First-principles data

compound, space group, system, functional, remark, result, observed
SnSi4C5, P3m1, "neutral Si vacancy (site 2 of 4), 30-atom cell, from the pure elements", DFT (r2SCAN), doubtful: it includes the strain energy of another functional's geometry, formation energy 7.21 eV, -
In5P3As2, I-4m2, "(100) surface, 8.6 Å film", TPSS, -, computed band gap 1.08 eV, "In5P3As2 (alloy, F-43m): band gap = 0.93 eV (film, 4 K, photoluminescence)"
GaS, P63mc, "P substituting for S (site 1 of 4), 1 in 24", PBE+D3(BJ), doubtful, net spin moment of the cell 0.125 μB; largest spin moment on one atom 0.029 μB, -
Cd₈Te₃SSe₄, R3m, -, Stillinger-Weber (force field), -, elastic constant C44 24.68 GPa; highest zone-centre vibration of the computed cell 333.7 cm⁻¹; energy of mixing from Cd2SSe and Cd2TeSe in the R3m structure 7.207 meV/atom; Poisson's ratio (Hill average) 0.273; longitudinal speed of sound in a polycrystal 3.835 km/s; transverse speed of sound in a polycrystal 2.142 km/s, -